Calculated properties

* ZnGeAsP in R3m, at 300 K: DFT (r2SCAN) (remark: metallic, and in good metals electrons carry most of the heat; the lattice part leaves out scattering by electrons, so may be too high) phonon thermal conductivity along the a axis 26 W/m-K, LTC along the b-axis 26 W/m-K, lattice thermal conductivity along the c axis 13 W/m-K
* Ga₂(SeO₃)₃ in P6₃/m, 600 K: DFT (r2SCAN) phonon thermal conductivity along the a axis 2.1 W/m-K, LTC along the b-axis 2.1 W/m-K, lattice thermal conductivity along the c axis 3.7 W/m-K
* RbAuBr₄ in P2₁/c, 300 K: r2SCAN+rVV10 κ_lat 0.29 W/m-K, phonon thermal conductivity of the isotopically pure crystal 0.29 W/m-K, κ_lat (grain size 100 nm) 0.27 W/m-K, lattice contribution to the thermal diffusivity 0.24 mm²/s, volumetric heat capacity at constant volume 1.24 MJ/(m³ K), heat-capacity-weighted anharmonic linewidth-to-frequency ratio in percent 7.8
* CaBiO₃ in R3, 600 K: DFT (r2SCAN) κ_lat 2.1 W/m-K, phonon thermal conductivity of the isotopically pure crystal 2.1 W/m-K, κ_lat (grain size 100 nm) 1.7 W/m-K, lattice contribution to the thermal diffusivity 0.78 mm²/s, volumetric heat capacity at constant volume 2.65 MJ/(m³ K), heat-capacity-weighted anharmonic linewidth-to-frequency ratio in percent 7.9
* KYbSiS4 in P21, at 300 K: DFT (r2SCAN) phonon thermal conductivity along the a axis 1.4 W/m-K, LTC along the b-axis 1.1 W/m-K, lattice thermal conductivity along the c axis 0.62 W/m-K
* Ba₅SrS₆ in C2/m, 300 K: r2SCAN+rVV10 κ_lat 4.8 W/m-K, phonon thermal conductivity of the isotopically pure crystal 4.8 W/m-K, κ_lat (grain size 100 nm) 2.5 W/m-K, lattice contribution to the thermal diffusivity 3.9 mm²/s, volumetric heat capacity at constant volume 1.25 MJ/(m³ K), heat-capacity-weighted anharmonic linewidth-to-frequency ratio in percent 2.2
* LiGaGeO₄ in R-3, 300 K: DFT (r2SCAN) phonon thermal conductivity along the a axis 6.0 W/m-K, LTC along the b-axis 6.0 W/m-K, lattice thermal conductivity along the c axis 8.7 W/m-K
* BaAgScS₃ in P2₁/m, 300 K: DFT (r2SCAN) phonon thermal conductivity along the a axis 1.0 W/m-K, LTC along the b-axis 1.8 W/m-K, lattice thermal conductivity along the c axis 1.2 W/m-K
* ZnInAlTeSe3 in P1, at 300 K: r2SCAN+rVV10 phonon thermal conductivity along the a axis 5.7 W/m-K, LTC along the b-axis 5.6 W/m-K, lattice thermal conductivity along the c axis 6.0 W/m-K
* TiS3 in P21/m, at 300 K: r2SCAN+rVV10 phonon thermal conductivity along the a axis 7.7 W/m-K, LTC along the b-axis 16 W/m-K, lattice thermal conductivity along the c axis 1.8 W/m-K [measured: thermal conductivity 3.5 W/(m K) (polycrystal, 95% dense, laser flash diffusivity from 323 K), thermal conductivity 3.7 W/(m K) (polycrystal, 95% dense, 325 K, laser flash diffusivity)]
* Mg2MoO4 in P4122, at 300 K: r2SCAN+U κ_lat 15 W/m-K, phonon thermal conductivity of the isotopically pure crystal 15 W/m-K, κ_lat (grain size 100 nm) 7.6 W/m-K, lattice contribution to the thermal diffusivity 5.4 mm²/s, volumetric heat capacity at constant volume 2.73 MJ/(m³ K), heat-capacity-weighted anharmonic linewidth-to-frequency ratio in percent 0.94
* Ca₄Ta₂O₉ in P2₁/c, 600 K: DFT (r2SCAN) phonon thermal conductivity along the a axis 1.6 W/m-K, LTC along the b-axis 1.8 W/m-K, lattice thermal conductivity along the c axis 1.6 W/m-K